First-principles data

DFT-r2SCAN predicts that La2CuSbS5 (Cmc21) has a distance to the convex hull of 92 meV atom⁻¹, a cohesive energy of the solid of 4.68 eV atom⁻¹, a ρ of 4.89 g/cc and a spin-orbit-corrected formation energy per atom of -1.448 eV atom⁻¹.
DFT-r2SCAN predicts that CoZn (P4/nmm) has a site-projected magnetic moment of Co of 1.88 μ_B.
DFT-r2SCAN predicts that MgHfPt4Si2 (Amm2) has a L* of 73, an a* value of 4, a CIE 1976 b* coordinate of 0.00 and a C* (CIELAB color) of 4.
DFT-r2SCAN gives CrCoRh4Ga2 (P4/mmm) an absorption cross section per particle volume (C_abs/V) for a small sphere immersed in water, 400 to 700 nm of 12 μm²/μm³ and an absorption cross section per particle volume (C_abs/V) for a small sphere immersed in water, 700 to 1350 nm of 3.4 μm²/μm³.
DFT-r2SCAN predicts that Pd7AgTe2 (I4/mmm) has a plasma energy of 4.23 eV, an RMS Fermi velocity of 4.98 ×10⁵ m/s, an electrical resistivity times electron MFP of 16.1 ×10⁻¹⁶ Ω m², a plasma frequency along the direction where it is lowest of 3.73 eV, a maximum plasma frequency of 5.10 eV and a figure of merit ρλ along the optimal transport axis of 12.7 ×10⁻¹⁶ Ω m².
DFT-r2SCAN predicts that K3Ca2OsO6 (C2/m) has a net magnetization of 0.00 μ_B/atom.
r2SCAN+U+rVV10 gives In3Cr2Br9 (P3m1) a minimum Cr–Br interatomic distance of 2.45 Å and a minimum In–Br interatomic distance of 3.19 Å.
r2SCAN+rVV10 gives SnVSe4 (C2/m) a plasma energy of 1.76 eV, an RMS Fermi velocity of 2.23 ×10⁵ m/s, an electrical resistivity times electron MFP of 39.8 ×10⁻¹⁶ Ω m², a plasma frequency along the direction where it is lowest of 0.91 eV, a maximum plasma frequency of 2.34 eV and a figure of merit ρλ along the optimal transport axis of 24.2 ×10⁻¹⁶ Ω m².
DFT-r2SCAN predicts that YRh2Ge (P63/mmc) has an unscreened Drude plasma frequency ħω_p of 3.02 eV, a lowest bare plasma energy over all polarisations of 1.70 eV, a lowest bulk plasmon energy of 17.15 eV, a localized surface plasmon resonance quality factor −ε1/ε2 at 633 nm of 0.28, an absorptance averaged over the solar spectrum in the opaque limit of 38 % and a VLT (10 nm film) of 23 %.
DFT-r2SCAN predicts that LaNpO2S (P3m1) has a hole effective mass in the ab plane of 12 m_e and a c-axis hole effective mass of 30 m_e.
r2SCAN+rVV10 gives K5CuPoO2 (P4/mmm) a me* (∥ ab) of 1.4 m_e and an electron effective mass me* along the c direction of 0.58 m_e.
r2SCAN+U gives Zn3Al4Cr2O12 (C2/m) a calculated electronic band gap of 3.69 eV.
DFT-r2SCAN predicts that YZrCu3 (Cmcm) has an Y 4d orbital occupancy per atom of 2.3, an Y 4d-band center vs. EF (occupied states) of -2.41 eV, a Zr 4d orbital occupancy per atom of 3.2, a Zr 4d-band center vs. EF (occupied states) of -1.79 eV, a Cu 3d orbital occupancy per atom of 9.7 and a Cu 3d-band center vs. EF (occupied states) of -3.38 eV.
DFT-r2SCAN predicts that Mg2ScHf3N6 (C2/m) has a Sc-3d N(EF) per eV per Sc atom of 0.32, a Hf-5d N(EF) per eV per Hf atom of 0.24 and a N-2p N(EF) per eV per N atom of 0.045.
r2SCAN+U predicts that kaliochalcite (KCu2H3S2O10) has a heat of formation of -1.44 eV atom⁻¹.
DFT-r2SCAN gives UAsS (P4/nmm) an incompressibility of 86 GPa. In experiments on it, the bulk modulus is 105 GPa (high-pressure energy-dispersive X-ray diffraction).
DFT-r2SCAN predicts that Y2Sc3S7 (C2/m) has an average Bader charge of Y of 2.01 e, an average Bader charge of Sc of 1.82 e and an average Bader charge of S of -1.36 e.
DFT-r2SCAN gives YScCu4 (F-43m) an unscreened Drude plasma frequency ħω_p of 5.02 eV, a lowest bulk plasmon energy of 12.59 eV, a localized surface plasmon resonance quality factor −ε1/ε2 at 633 nm of 0.20, an absorptance averaged over the solar spectrum in the opaque limit of 37 %, a VLT (10 nm film) of 33 % and an average interband contribution to Im(ε) in the 800–2500 nm range of 31.
DFT-r2SCAN predicts that NaBeSb (P63/mmc) has a Sb 5s orbital occupancy per atom of 1.3, a VBM-referenced center of mass of the occupied Sb 5s partial DOS of -9.19 eV, a Sb 5p orbital occupancy per atom of 3.8 and a VBM-referenced center of mass of the occupied Sb 5p partial DOS of -2.18 eV.
DFT-r2SCAN predicts that Ti3Ru4Zn (R-3m) has a modulus of rigidity of 96.7 GPa, an elastic modulus of 254 GPa, a negative ratio of transverse to axial strain of 0.31, a ρ of 9.04 g/cc, a bulk modulus under hydrostatic loading of 223 GPa and a universal anisotropy index (5G_V/GR + KV/KR − 6) of 0.03.
r2SCAN+rVV10 gives C13H13ClN2O2 (P21) a calculated electronic band gap of 3.21 eV.
DFT-r2SCAN gives CaZn11Al (C2/m) a reflectance at 450 nm of 75 %, a reflectance at 550 nm of 75 %, a reflectance at 633 nm of 74 % and a reflectance at 650 nm of 74 %.
DFT-r2SCAN gives BaCuF5 (C2/m) a minimum Cu–F interatomic distance of 1.86 Å and a minimum Ba–F interatomic distance of 2.71 Å.
DFT-r2SCAN predicts that SrMg2ZnF8 (Cmmm) has a first-order pressure coefficient of the electronic gap of 34.6 meV/GPa, a calculated dE_g/d ln V of -3.10 eV, a calculated dE_g^dir/d ln V of -2.90 eV and a bulk modulus under hydrostatic loading of 89.6 GPa.